{"formula": "C15 LuAl2", "xc": "PET-OMATPES (a learned potential that was trained on r2SCAN), at its own relaxed structure and not DFT's", "volume per atom [Å3/atom]": 19}
{"formula": "tolbachite (copper dichloride)", "sg": "C2/m", "xc": "rVV10", "volume per atom [Å3/atom]": 22, "measured": "volume 21.92 Å³/atom (diffraction)"}